r²SCAN+U gives Cu3Ni(OH)6Cl2 (R-3m) an O–H nearest-neighbor distance of 0.98 Å, a Cu–O nearest-neighbor distance of 1.98 Å, a Ni–O nearest-neighbor distance of 2.08 Å and a H–Cl nearest-neighbor distance of 2.09 Å.
HSE06 gives CsRbTcO4 (P21/m) a calculated band gap E_g of 1.83 eV.
r2SCAN gives Ag7SeF5 (Cmcm) a formation energy per atom of -0.93 eV atom⁻¹.
r2SCAN gives Sr3Sc2In9 (Immm) an average Bader charge of Sr of 1.33 e, an average Bader charge of Sc of 1.34 e and an average Bader charge of In of -0.74 e.
r2SCAN predicts that Y2PtSi3 (Fmmm) has an electron occupation of the 4d subshell per yttrium atom of 2.1, a centroid of the occupied Y 4d PDOS (E_F = 0) of -2.74 eV, an electron occupation of the 5d subshell per platinum atom of 9.0, a centroid of the occupied Pt 5d PDOS (E_F = 0) of -4.28 eV, an electron occupation of the 3p subshell per silicon atom of 3.0 and a centroid of the occupied Si 3p PDOS (E_F = 0) of -3.82 eV.
r2SCAN gives AgPdSnSe4 (Imma) an average interband ε₂ between 800 and 2500 nm of 13.
HSE06 predicts that Pd2VSe6 (C2/m) has a calculated band gap E_g of 0.00 eV.
r2SCAN gives Zr3Fe8Sn (R3m) a size of the spin moment per zirconium atom with spin-orbit interaction included of 0.70 μ_B, a size of the spin moment per iron atom with spin-orbit interaction included of 2.56 μ_B and a net spin magnetisation including spin-orbit coupling of 15.99 μB per formula unit.
r²SCAN+rVV10 predicts that C18H12O6Si (P-1) has a convex hull distance ΔE_hull of 324 meV per atom, a crystal binding energy relative to isolated atoms of 5.40 eV atom⁻¹ and a density of 1.55 g/cc.
r2SCAN predicts that SrAu6Al3 (P1) has an EFG tensor eigenvalue V_zz for Sr of 2.18 ×10²¹ V/m², a Sr quadrupolar asymmetry parameter η_Q of 0.87, a modulus of the strontium nuclear quadrupole coupling e²Qq/h of 16.1 MHz and a max. NQR freq. (Sr) of 2.51 MHz.
Experiment gives SrCrF6 (R-3m) a volume of 12.52 Å³/atom (diffraction). r²SCAN+U predicts that SrCrF6 (C2/m) has a volume of 12.5 Å3/atom.
r2SCAN predicts that Ca3CrTa3N8 (R-3m) has a convex hull distance ΔE_hull of 55 meV per atom, a crystal binding energy relative to isolated atoms of 6.10 eV atom⁻¹, a density of 7.36 g/cc and a formation energy E_f calculated with spin–orbit coupling (SOC) of -1.299 eV atom⁻¹.
r²SCAN+U gives CoP4O12 (P-1) an elastic shear modulus of 22.1 GPa, a Young's modulus of elasticity of 43.9 GPa, a Poisson coefficient of -0.01, a density of 2.72 g/cc, a bulk modulus of 12.4 GPa and a universal anisotropy index A^U of 4.0.
r2SCAN predicts that Y3CuO6 (P-1) has a conduction-band effective mass at 8° to the b direction of 1.1 m_e, an effective electron mass at 37° to the c direction of 4.4 m_e and a m_e* at 38° from the (100) plane normal of 6.4 m_e.
r2SCAN gives Ni8Pd6Cu (P-1) an average Bader volume per Ni atom of 11.0 Å^3, an average Bader volume per Pd atom of 14.9 Å^3 and an average Bader volume per Cu atom of 11.2 Å^3.
r²SCAN+U shifted to the HSE06 gap predicts that ZnCoMnF6 (P-31c) has a direct absorption onset at α = 1 μm⁻¹ of 5.57 eV, a calculated energy difference ΔE (absorption onset minus band gap) of 1.15 eV, a direct absorption onset at α = 10 μm⁻¹ of 7.43 eV, a coefficient of direct absorption for 589 nm light of 0.00 per μm and an ideal solar conversion efficiency of a 0.5 micron thick PV cell without phonon-assisted absorption of 0.0 %.